Calculated properties

PET-OMat-S (machine-learned potential) gives tetragonal PtRu4 (space group I4/mmm, No. 139) a shear modulus (Hill average) of 145.4 GPa, a Young's modulus (Hill average) of 369.4 GPa, an elastic constant C11 of 530.0 GPa, an elastic constant C12 of 81.28 GPa, an elastic constant C13 of 194.1 GPa and an elastic constant C33 of 414.3 GPa.
DFT (LDA) gives trigonal AgAlCu2 (space group P-3m1, No. 164) (on the lattice of NiAgCu2) (remark: doubtful) a density of states within about 0.2 eV of the Fermi level of 0.276 states/eV per atom.
DFT-PBE gives orthorhombic Al2HfO6Sr (space group Imm2, No. 44) (+1.6% biaxial strain in the (001) plane, other dimensions held) a mean electron mass of 1.27 electron masses.
PET-OMAD-S+D3(BJ) (machine-learned potential) gives trigonal stannic oxide (space group P3_221, No. 154) (remark: without LO-TO splitting) a top optical phonon of 738 cm⁻¹. Measurements on SnO2 (rutile, P42/mnm) find a highest zone-centre phonon of 782 cm⁻¹ (single crystal, B2g, Raman active).
DFT-r2SCAN predicts that GeZrCSn (space group R3m) (remark: doubtful: it includes the strain energy of another functional's geometry) has an energy of formation of 0.14 eV per atom.
DFT-PBEsol gives FeB-type TiSi (space group Pnma) (-0.5% uniaxial strain along [010]) a calculated band gap of 0.00 eV. Experimentally, unstrained TiSi (Pnma) has a band gap of 0 eV (metallic, no gap).
DFT-PBE gives CoTi2 (space group Fm-3m) a volume of 16.2 Å³ per atom. In experiments on CoTi2 (Fd-3m), the volume is 12.70 Å³/atom (diffraction).
SevenNet-0 (machine-learned potential) gives monoclinic ordered InP0.75As0.25 (space group Cm, No. 8) a shear modulus (Hill average) of 25.85 GPa and a Young's modulus (Hill average) of 66.90 GPa.
RPBE predicts that cubic AlNbRu2 (space group Fm-3m, No. 225) (at 1.5 GPa) has a density of states within about 0.2 eV of the Fermi level of 0.072 states/eV per atom.
DFT-PBE gives monoclinic O5TaV (space group P2_1/m, No. 11) (+2% biaxial strain in the (100) plane, other dimensions held) a calculated band gap of 1.41 eV.
DFT-PBEsol predicts that Zr4MoC5 (space group R-3m) (+1.6% uniaxial strain along [0001]) has a density of states within about 0.2 eV of the Fermi level of 0.242 states/eV per atom, an energy relative to the unstrained cell of 3.549 meV/atom and a uniaxial stress, positive in tension of 6.134 GPa.
DFT-PBEsol gives tetragonal Al2Ru (space group I4/mmm, No. 139) (at 4 GPa) a volume of 13.5 Å³ per atom.
DFT-PBEsol gives monoclinic ordered Mg0.5Zn0.5Se (space group Cm, No. 8) (-0.8% biaxial strain in the (100) plane) a mean electron mass of 0.15 electron masses.
PBE0 predicts that triclinic Cu2S3SeSnZn (space group P1, No. 1) has a calculated smallest direct gap of 1.877 eV.
DFT-PBEsol predicts that BaSrZr2O6 (space group Fm-3m) (at 4 GPa) has a calculated band gap of 3.28 eV.
DFT (LDA) gives tetragonal CoNi3 (space group I4/mmm, No. 139) (+1% uniaxial strain along [001]) a net moment of 0.84 μB per atom. Experimentally, unstrained CoNi3 (Fm-3m) has a saturation moment per atom of 0.9 μB (extrapolated to 0 K and infinite field, magnetic induction).